Simulation summary

HSE06+D3 run on LiPbCl3 (lithium lead chloride) (Cmc2_1) finished: volume = 26.1 Å³ per atom
DFT (r2SCAN) run on PdPtB (palladium platinum boride) (Fdd2) finished: volume = 12.7 Å³ per atom
DFT (r2SCAN) run on ZrMoGe (zirconium molybdenum germanide) (Pnma) finished: volume = 17.5 Å³ per atom
DFT (r2SCAN) run on La3CoZn intermetallic (P2_1/m) finished: volume = 27.9 Å³ per atom
r²SCAN+rVV10 run on HgZnTe2 (mercury zinc telluride) (I-42d) finished: volume = 31.1 Å³ per atom
r²SCAN+rVV10 run on SrAu2SiSe4 (C222_1) finished: volume = 25.2 Å³ per atom
DFT (r2SCAN) run on Tl2MnSnSe4 (thallium manganese tin selenide) (I-42m) finished: volume = 28.2 Å³ per atom
DFT (r2SCAN) run on Sc2GeTe4 (R-3m) finished: volume = 30.1 Å³ per atom
DFT (r2SCAN) run on barium metavanadate (Pbcn) finished: volume = 13.4 Å³ per atom
r²SCAN+rVV10 run on Rb2GeSe3 (C2/m) finished: volume = 33.7 Å³ per atom [measured: volume 33.99 Å³/atom (diffraction)]
r²SCAN+rVV10 run on dolomite calcium magnesium carbonate finished: volume = 10.5 Å³ per atom [measured: volume 10.67 Å³/atom (297 K, diffraction)]
r²SCAN+rVV10 run on Sn (Fm-3m) finished: volume = 26.8 Å³ per atom [measured: Sn (I41/amd): volume 27.05 Å³/atom (diffraction)]
DFT (r2SCAN) run on Sc3VC4 (scandium vanadium carbide) (Immm) finished: volume = 11.7 Å³ per atom
r²SCAN+rVV10 run on Hg2P3Cl (C2/c) finished: volume = 21.9 Å³ per atom
r²SCAN+U run on AgMn(PO4)2 (P2_1/c) finished: volume = 11.6 Å³ per atom
HSEsol run on chalcopyrite BeSiAs2 finished: volume = 18.5 Å³ per atom